First-principles data

Experimentally, LiInS2 (Pna21) has a volume of 22.43 Å³/atom (diffraction). According to PBEsol, lithium indium disulfide (LiInS2) [P3m1] has a volume of 20.2 Å3/atom.
According to HSE06, VTaNb [I4mm] has an elastic stiffness coefficient c44 of 15.76 GPa.